First-principles data

A15 Zr3Au (Pm-3n), -1% biaxial strain in the (110) plane by PET-OMat-S (machine-learned potential) => volume 20.9 Å³ per atom; vs experiment: unstrained Zr3Au (Pm-3n): volume = 20.64 Å³/atom (diffraction)
Ta-W-Ru compound TaW6Ru (P4/mmm, tetragonal) by PET-OMat-S (machine-learned potential) => volume 16.1 Å³ per atom
Zr-Sc-Rh-In compound Zr3Sc3Rh4In6 (Amm2, orthorhombic) by SCAN+rVV10 => volume 19.5 Å³ per atom
ScZn3AlO6 (scandium zinc aluminum oxide) (R3m, rhombohedral) by SevenNet-0 (machine-learned potential) => volume 11.6 Å³ per atom
Hf-Pt-Ag compound Hf4Pt3Ag (Pm, monoclinic) by HSE06 => volume 19.0 Å³ per atom
K2NiF4-type dicalcium germanate, (001) biaxial strain, ε = +0.75% by LDA => volume 11.5 Å³ per atom; vs experiment: unstrained Ca2GeO4 (Pnma): volume = 14.46 Å³/atom (295 K, diffraction)
Nb7Ni (R-3m), +1% uniaxial strain along [11-20] by r2SCAN => volume 17.2 Å³ per atom
Ni2In-type strontium difluoride, pressure: 3 GPa by r2SCAN => volume 13.5 Å³ per atom; vs experiment: SrF2 (Fm-3m) at ambient pressure: volume = 16.26 Å³/atom (diffraction)
A15 Cr3Ge, -0.5% uniaxial strain parallel to [111] by MACE-MPA-0 (machine-learned potential) => volume 12.0 Å³ per atom
FeSb2O6 (P-31m), P-31m order with 33% unlike pairs by PBEsol (remark: doubtful) => volume 12.1 Å³ per atom
Nb-W-Cu-Rh compound NbWCu2Rh2 (Imm2, orthorhombic) by r2SCAN => volume 14.1 Å³ per atom
V-Pd-Au compound VPd2Au (R-3m, rhombohedral) by r2SCAN => volume 15.2 Å³ per atom
MnNiSn (Cmcm) by PBEsol => volume 14.4 Å³ per atom
Au-Al compound Au5Al (P4/mmm, tetragonal) by r2SCAN => volume 17.2 Å³ per atom
SbNS2F6 (C2/m, monoclinic), pressure: 2 GPa by HSE06+D3 => volume 15.7 Å³ per atom
YbScRh2Te2 (ytterbium scandium rhodium telluride) (P-4m2, tetragonal), (001) biaxial strain, ε = +1% by r²SCAN-L => volume 22.1 Å³ per atom